DFT-r2SCAN predicts that Ta2SiC in P4/mmm has a Debye temperature (elastic) of 450.0 K.
DFT-r2SCAN gives Y2Sc5GaN8 in P4/mmm a Debye temperature (elastic) of 757.1 K.
DFT-PBEsol predicts that NiNaF3 in Pm-3m (on the lattice of NiHgF3) (remark: doubtful) has a Debye temperature (elastic) of 389.9 K.
DFT-PBEsol predicts that In3GaAs3Sb in Amm2 has a Debye temperature (elastic) of 233.7 K.
DFT-PBEsol predicts that α-Sr3P2O8 has a Debye temperature (elastic) of 457.7 K.
DFT-PBE predicts that ScInO3 in R-3c has a Debye temperature (elastic) of 463.7 K.
PET-OMAD-S+D3(BJ) (machine-learned potential) predicts that GaAl6NAs6 in Imm2 has a Debye temperature (elastic) of 379.7 K.
DFT-PBE predicts that CuHfN2 in P3m1 has a Debye temperature (elastic) of 384.8 K.
DFT-PBEsol gives K2InGaSe4 in I-42m a Debye temperature (elastic) of 199.4 K.
DFT-PBEsol predicts that TiCuAl2 in P4/mmm (on the lattice of CoCuAl2) has a Debye temperature (elastic) of 581.2 K.
DFT-PBEsol gives Ta2WMoC4 in Amm2 a Debye temperature (elastic) of 580.9 K.
SevenNet-0+D3(BJ) (machine-learned potential) gives GaAl2B3N6 in Cm a Debye temperature (elastic) of 869.1 K.
DFT-PBEsol gives niobium diarsenide in I4/mmm a Debye temperature (elastic) of 453.5 K.
DFT-PBEsol gives AlInGa2O6 in P-3m1 a Debye temperature (elastic) of 547.1 K.
DFT (LDA) gives zinc metasilicate in C2/m a Debye temperature (elastic) of 545.6 K.
DFT-PBE predicts that PbGeMoO6 in P312 has a Debye temperature (elastic) of 332.9 K.
PBE+U predicts that cubic lead(II) titanate in Pm-3m (started as Pmmm) has a Debye temperature (elastic) of 494.6 K. When PbTiO3 (P4mm) is measured, the Debye temperature is 337 K (polycrystal, calorimetric, specific heat).
DFT-PBEsol gives ScAlGaN3 in P3m1 a Debye temperature (elastic) of 807.0 K.
DFT (LDA) gives In2GaP2As in I-4m2 a Debye temperature (elastic) of 308.2 K.
vdW-DF2 gives cadmium zirconate in R3c a Debye temperature (elastic) of 449.1 K.
PET-MAD-S 1.6+D3(BJ) (machine-learned potential) gives In3Ga2AlP6 in Cm a Debye temperature (elastic) of 349.1 K.
PET-OMAD-S+D3(BJ) (machine-learned potential) gives InGaAlSb3 in Cm a Debye temperature (elastic) of 225.9 K.
DFT-PBE predicts that wurtzite GaAs in P63mc has a Debye temperature (elastic) of 319.3 K. Measurements on GaAs (F-43m) find a Debye temperature of 350 K.
DFT-PBEsol gives GaScO3 in R-3c a Debye temperature (elastic) of 571.1 K.
DFT-PBEsol gives α-elemental iron a Debye temperature (elastic) of 514.1 K. Experimentally, it has a Debye temperature of 470 K (compiled low-temperature limit).
DFT-r2SCAN gives L12 Fe3Ge a Debye temperature (elastic) of 432.4 K.
PET-OMat-S (machine-learned potential) gives MnSb4 in C2/m a Debye temperature (elastic) of 233.5 K.
DFT-PBE predicts that GaTaC2 in P6_3mc has a Debye temperature (elastic) of 380.7 K.
DFT-PBEsol gives TaNbP2 in P-6m2 a Debye temperature (elastic) of 364.1 K.
DFT-PBEsol gives Hf3ZrN4 in Cmmm (on the lattice of Hf3TiN4) a Debye temperature (elastic) of 564.1 K.
PET-OMAD-S (machine-learned potential) predicts that In2Al2PSbAs2 in C2 has a Debye temperature (elastic) of 276.9 K.
DFT-PBEsol gives InAl2As3 in I-4m2 a Debye temperature (elastic) of 317.5 K.